First-principles data

## Sb3Al5PAs7 (space group Pm)
LDA results
calculated electronic band gap: 0.0 eV

## AlGaNAs (space group Pmm2), Pmm2 ordering, 67% unlike pairs
HSE results
calculated electronic band gap: 0.0 eV

## SrAuBi (space group P6_3/mmc)
GGA-PBEsol results
V/N: 29 Å³ per atom
experiment: volume 28.80 Å³/atom (diffraction)

## Sn2MnSe3S3 (space group Cm), (001) biaxial strain, ε = +1%
LDA results
highest spin moment of any atom: 2.990 Bohr magnetons

## CdI2-type SiS2 (space group P-3m1), at 8 GPa
HSE06+D3 results
calculated electronic band gap: 1.8 eV

## CaMgPH (space group P6_3mc)
GGA-PBEsol results
directionally averaged hole effective mass (harmonic mean): 0.501 m_0

## RbAuTeSe2 (space group C2/c)
PET-OMat-S+D3(BJ) (machine-learned potential) results
VRH shear modulus G: 9.87 GPa
Hill-averaged Young's modulus: 25.70 GPa
Voigt-Reuss-Hill Poisson ratio ν_VRH: 0.302
polycrystalline longitudinal elastic wave velocity vl: 2.360 km/s
transverse elastic wave velocity in the polycrystal: 1.257 km/s
Debye temperature derived from elastic moduli: 134.2 K

## Ta4Ni3 (space group P6/mmm)
r²SCAN results
formation energy from the elements: -0.2 eV per atom

## Sn3CdS2Se2 (space group R-3m)
GGA-PBEsol results
formation energy from the elements: -0.4 eV per atom

## ZrTi5C4 (space group P3m1)
r²SCAN results
mass density: 4.888 g cm⁻³
mean nearest-neighbor separation: 2.119 angstrom
cell length a: 3.108 angstrom
lattice parameter c: 15.38 angstrom
⟨dNN⟩ (Zr site, 3-fold coordination): 2.202 angstrom

## RbKNaSb (space group P-6m2)
TASK results
directionally averaged hole effective mass (harmonic mean): 1.109 m_0

## AgCoTiO4 (space group Pnma)
PBE+U results
net spin moment: 0.0 μ_B/atom

## TiV3Te8 (space group R-3m), parallel (FM) spin order
r2SCAN+D3(BJ) results
V/N: 27 Å³ per atom

## Si6CSn4Ge (space group P1), at 6 GPa
HSE results
calculated electronic band gap: 0.4 eV

## Fe4CuAl5 (space group P4/mmm)
MACE-MPA-0 (machine-learned potential) results
wavenumber of the lowest-lying optical phonon at the Brillouin zone centre (negative if imaginary): 99.03 cm⁻¹

## MgBeSnPbP4 (space group Ama2)
HSE results
remark: doubtful: it includes the strain energy of another functional's geometry
energy per atom referenced to the I-4 atomic arrangement: 35.82 meV per atom

## Nb2NiBi (space group P2_1/m), (010) biaxial strain, ε = +1%
r²SCAN results
distance from nickel to the furthest atom in its first coordination sphere: 2.643 angstrom
lattice strain perpendicular to the (010) planes: -1.184 %

## K4ThS4 (space group C2/m)
SevenNet-l3i5+D3(BJ) (machine-learned potential) results
K0: 27 GPa

## B6As5Sb (space group Cm), (001) biaxial strain, ε = +2%
GGA-PBEsol results
directionally averaged hole effective mass (harmonic mean): 0.228 m_0
strain energy: 10.17 meV per atom
half-trace of the in-plane stress tensor (compression negative): 5.556 GPa

## CdZn5SSe5 (space group P3m1)
Stillinger-Weber (force field) results
VRH shear modulus G: 30.39 GPa
Hill-averaged Young's modulus: 78.78 GPa
elastic stiffness constant C11: 108.8 GPa
elastic stiffness constant C12: 44.47 GPa
elastic stiffness constant C13: 40.99 GPa
elastic stiffness constant C33: 108.6 GPa

## C10H12P2O8S2 (space group P-1)
r2SCAN+D3(BJ) results
remark: doubtful
me*: 2.73 m_0

## KTlZn2Bi2 (space group P-3m1)
SevenNet-l3i5 (machine-learned potential) results
V/N: 32 Å³ per atom

## Ag4Co (space group Ibam)
GGA-PBEsol results
cell length a: 5.469 angstrom
unit cell dimension b: 12.45 angstrom
lattice parameter c: 4.654 angstrom
mass density: 10.28 g cm⁻³
mean nearest-neighbor separation: 2.586 angstrom
shortest bond length from Ag to its first coordination sphere: 2.591 angstrom

## Pd2Zn3 (space group P-3m1), (0001) biaxial strain, ε = +1%
LDA results
V/N: 15 Å³ per atom

## TiCo2Sn (space group P4/mmm), (001) biaxial strain, ε = -0.5%
MACE-MPA-0 (machine-learned potential) results
remark: without LO-TO splitting
highest optical phonon frequency at Γ: 253 cm⁻¹

## PbPd6Bi (space group P4/mmm)
rSCAN results
calculated electronic band gap: 0.0 eV

## Hf3Ti2Se7Te3 (space group P3m1)
HSE06+D3(BJ) results
remark: doubtful: it includes the strain energy of another functional's geometry
formation energy from the elements: -1.2 eV per atom

## SiO2 (space group P2_1), +4.5% shear deformation between [100] and [010]
MS0 results
directionally averaged hole effective mass (harmonic mean): 2.377 m_0
strain energy: 2.719 meV per atom
shearing stress: 1.236 GPa

## EuCu2Al3 (space group P6/mmm)
PET-OMat-S (machine-learned potential) results
formation energy from the elements: -0.4 eV per atom

## Pd3Cu2 (space group R-3m)
WC results
DOS near EF (about ±0.2 eV): 1.023 states/eV per atom

## La2AsSe (space group P4/mmm)
LDA results
remark: doubtful: it includes the strain energy of another functional's geometry
energy per atom referenced to the Pmmn atomic arrangement: -0.688 meV per atom

## Pd6In (space group R-3)
GGA-PBEsol results
calculated electronic band gap: 0.0 eV